lutetium trifluoride (#164), shear strain of +1.5% between the [1-100] and [11-20] directions by GGA-PBEsol (remark: without LO-TO splitting) => top optical phonon 450 cm-1; vs expt.: unstrained LuF3 (Pnma): highest zone-centre phonon = 528 cm⁻¹ (295 K, polarized Raman)
TaVCN (R3m) by SevenNet-l3i5 (machine-learned potential) => energy of formation -0.79 eV/atom
AgCl (Fm-3m), on the lattice of AgBr by GW (G0W0 from PBE) => calculated smallest direct gap 3.888 eV; vs expt.: unstrained AgCl (Fm-3m): smallest direct gap = 5.15 eV
Ge3N8Sn3 (#5), ε = +1% along [100], all other strain components zero by HSE06@PBE => calculated band gap 1.76 eV
TiTaSi4 (F222), at 16 GPa by GGA-PBE => lattice constant a 4.683 Å, lattice constant b 8.046 Å, lattice constant c 8.450 Å, density 7.117 g/cm³, mean distance to the nearest neighbour 2.492 Å, shortest distance from Ti to its first shell of neighbours 2.518 Å
chalcopyrite zinc silicon phosphide by PBE0@PBE => calculated band gap 2.60 eV; vs expt.: band gap = 2.1 eV (chalcopyrite)
Sn4As (I4/mmm), on the lattice of Bi4As by LAK => density of states within about 0.2 eV of the Fermi level 0.518 states/eV per atom
N4OSTi4 (#8), shear strain of +2.25% between the [001] and [010] directions by GGA-PBEsol => energy relative to the unstrained cell 0.464 meV/atom, shear stress 0.398 GPa
RuCuGa4 (Pmmm) by DFT-LDA => volume 14.9 Å³/atom
CoCu (#187) by r²SCAN => density of states within about 0.2 eV of the Fermi level 0.513 states/eV per atom, mean Fermi velocity 5.340 10⁵ m/s, spin polarisation near the Fermi level -44.48 %, largest spin moment on one atom 1.865 μB
Co2NiRu (#187) by PET-OMat-S (machine-learned potential) => bulk modulus 196 GPa
InScO3 (R3m) by r²SCAN => mean electron mass 0.31 m_e
ClCs6IO2 (#187) by DFT-LDA => calculated band gap 1.78 eV
HfO6Si2 (#21), -2% strain applied along the [010] axis by GGA-PBE => volume 17.1 Å³/atom
S3TeZn4 (#8), -1% biaxial strain parallel to (001) by HSE06@PBE => calculated smallest direct gap 1.744 eV
iron thiogallate, two-dimensional structure, +1.5% in-plane biaxial strain by GGA-PBE => net moment 0.56 μB/atom
HgMg2SSe2 (#36) by GGA-PBEsol => energy of formation -0.91 eV/atom
AsLi6NbO8 (#3) by SevenNet-l3i5 (machine-learned potential) => volume 9.3 Å³/atom
La2TiCoO6 (Fm-3m), at 4 GPa by GGA-PBEsol => calculated band gap 0.00 eV
HfV3Se8 (P1) by GGA-PBE => density of states within about 0.4 eV of the Fermi level 0.502 states/eV per atom, spin polarisation near the Fermi level 74.04 %, largest spin moment on one atom 1.761 μB
VSnSe4, sheet, -2% uniaxial strain in its plane, at right angles to a shortest lattice vector by GGA-PBEsol => transverse strain in the plane 0.472 %
InGaSe2 (P-6m2), on the lattice of InGaS2 by PBE+D3(BJ) => hole mass (harmonic mean over directions) 0.295 m_e
Br4PbSn (#129) by HSE => calculated band gap 1.91 eV
C2SiZr (#186) by GGA-PBE => calculated band gap 0.70 eV
NbWTe4 (P-6m2), -2% uniaxial strain along [11-20] by rev-vdW-DF2 => density of states within about 0.2 eV of the Fermi level 0.617 states/eV per atom, energy relative to the unstrained cell 3.238 meV/atom, uniaxial stress, positive in tension -1.775 GPa
rutile SnO2 (P42/mnm), started as rutile by GW (G0W0 from PBE) => calculated band gap 1.86 eV; vs expt.: band gap = 3.62 eV (rutile, 298 K)
MgO2Zn (#115) by HSE06@PBE => calculated smallest direct gap 3.652 eV; vs expt.: MgO2Zn (alloy, P63mc): band gap = 4.5 eV (film)
Al2HfO6Zn (#164) by PBE+D3(BJ) => energy of formation -2.69 eV/atom
WTaCAl (R3m) by PW91 => lowest optical phonon at the zone centre (negative if imaginary) 120.2 cm⁻¹
stannite copper manganese tin sulfide (#121) by GGA-PBE => energy of formation -0.46 eV/atom
Ge2PdPt3Si2 (#6), -2.4% biaxial strain parallel to (001) by revPBE => density of states within about 0.2 eV of the Fermi level 0.286 states/eV per atom
zirconium monobromide (#166), +1.6% biaxial strain parallel to (0001) by PBE+D3(BJ) => strain normal to the (0001) plane -0.732 %